| Formula | Space group | Case | Functional | Remark | Result | observed |
|---|---|---|---|---|---|---|
| GeSi5N8 | I-4 | neutral Ge-on-Si antisite (site 1 of 2), 28-atom cell | GFN1-xTB (tight binding) | - | calculated largest energy gap near the Fermi level 3.740 eV; calculated electronic gap between occupied and empty levels 3.740 eV | - |
| ordered Hf0.5Zr0.5S2 | P-3m1 | neutral vacant S site (site 4 of 4), calculated in a cell of 36 atoms | LDA | - | calculated largest energy gap near the Fermi level 0.530 eV; calculated electronic gap between occupied and empty levels 0.000 eV | - |
| Mg2ZnO3 | P-3m1 | Cu substituting for Zn, 1 in 6 | HSE06 | - | calculated largest energy gap near the Fermi level 3.260 eV; calculated electronic gap between occupied and empty levels 3.260 eV; net spin magnetic moment per cell 1 μB; largest single-site spin moment (m_max) 0.759 μB | - |
| ordered Mg0.25Cd0.25Zn0.5O | P3m1 | - | AM05 | - | calculated largest energy gap near the Fermi level 0.487 eV; calculated electronic gap between occupied and empty levels 0.487 eV | - |
| ordered Sn0.5Si0.5O2 | Cmmm | substitutional Ag impurity at the Si site, 1 out of 4 | HSE06 | - | calculated largest energy gap near the Fermi level 1.295 eV; calculated electronic gap between occupied and empty levels 0.545 eV; net spin magnetic moment per cell 1 μB; largest single-site spin moment (m_max) 0.180 μB | - |
| Pb3SnTi2O9 | P1 | - | HSEsol | - | calculated largest energy gap near the Fermi level 3.555 eV; calculated electronic gap between occupied and empty levels 3.555 eV | - |
| Lu2Si4TaNbO16 | P-4m2 | neutral O vacancy (site 2 of 4), 24-atom cell | HSE06@PBE | - | calculated largest energy gap near the Fermi level 1.964 eV; calculated electronic gap between occupied and empty levels 1.829 eV | - |
| SiO2 | P1 | neutral interstitial O, calculated in a cell of 24 atoms | HSE06@PBE | - | calculated largest energy gap near the Fermi level 7.127 eV; calculated electronic gap between occupied and empty levels 7.127 eV | undoped SiO2 (phase not stated): band gap 9.0 eV (300 K) |
| Ga2Al2SiO8 | C2/m | neutral O vacancy (next to 2 Al and 1 Si), 26-atom cell | HSE06@PBE | - | calculated largest energy gap near the Fermi level 2.690 eV; calculated electronic gap between occupied and empty levels 2.690 eV | - |
| W2MoS6 | - | neutral vacant W site (site 1 of 2) in a sheet, calculated in a cell of 27 atoms | LDA | doubtful: the moment doesn't fit the electron count, so bands are partly filled on this k-mesh | calculated largest energy gap near the Fermi level 0.853 eV; calculated electronic gap between occupied and empty levels 0.000 eV | - |
| layered hexagonal AlN | - | neutral interstitial N, calculated in a cell of 48 atoms | SCAN | - | calculated largest energy gap near the Fermi level 2.545 eV; calculated electronic gap between occupied and empty levels 1.027 eV | undoped AlN (phase not stated): band gap 6.28 eV (5 K, direct, optical absorption) |
| MgSb2O6 | P42/mnm | - | HSE06@PBE | - | calculated largest energy gap near the Fermi level 3.200 eV; calculated electronic gap between occupied and empty levels 3.200 eV | band gap 4.05 eV (powder, UV-vis diffuse reflectance) |
| YSc3InN5 | Cm | neutral Sc vacancy (site 1 of 3), 30-atom cell | PBEsol | - | calculated largest energy gap near the Fermi level 1.169 eV; calculated electronic gap between occupied and empty levels 0.000 eV | - |
| ordered ZnS0.2Se0.4Te0.4 | Imm2 | - | WC | - | calculated largest energy gap near the Fermi level 0.899 eV; calculated electronic gap between occupied and empty levels 0.899 eV | - |
| BaAgBi | P63/mmc | - | HSE06 | - | calculated largest energy gap near the Fermi level 0.292 eV; calculated electronic gap between occupied and empty levels 0.292 eV | - |
| ordered MoS0.5Se1.5 | P3m1 | neutral Se antisite on the Mo site (next to 6 Se), calculated in a cell of 24 atoms | HSE06 | - | calculated largest energy gap near the Fermi level 0.487 eV; calculated electronic gap between occupied and empty levels 0.286 eV | - |
| WMoO4 | P-6m2 | neutral O vacancy (next to 3 Mo), 24-atom cell | HSE06@PBE | - | calculated largest energy gap near the Fermi level 0.693 eV; calculated electronic gap between occupied and empty levels 0.693 eV | - |
| Sc2LaAlO6 | R3 | substitutional Sn impurity at the Al site, 1 out of 4 | PBE | - | calculated largest energy gap near the Fermi level 2.220 eV; calculated electronic gap between occupied and empty levels 0.339 eV | - |
| ordered Ga0.5Al0.5Sb | Cm | neutral interstitial Sb, calculated in a cell of 36 atoms | LAK | - | calculated largest energy gap near the Fermi level 0.482 eV; calculated electronic gap between occupied and empty levels 0.000 eV | - |
| Bi3SbTe6 | Cm | - | HSE06@PBE | - | calculated largest energy gap near the Fermi level 0.451 eV; calculated electronic gap between occupied and empty levels 0.451 eV | - |
| ordered Cd0.5Zn0.5Te | P3m1 | neutral vacant Cd site, calculated in a cell of 36 atoms | PBE | - | calculated largest energy gap near the Fermi level 0.730 eV; calculated electronic gap between occupied and empty levels 0.000 eV | - |
| ordered Mg0.5Zn0.5O | Cm | - | r2SCAN | - | calculated largest energy gap near the Fermi level 2.304 eV; calculated electronic gap between occupied and empty levels 2.304 eV | Mg0.5Zn0.5O (alloy): band gap 4.5 eV (film, metastable solid solution) |
| InGa2N3 | P3m1 | - | PBE+D3 | - | calculated largest energy gap near the Fermi level 0.531 eV; calculated electronic gap between occupied and empty levels 0.531 eV | - |
| LiAsF6 | R-3 | Ru substituting for As, 1 in 4 | HSE06@PBE | doubtful | calculated largest energy gap near the Fermi level 3.777 eV | - |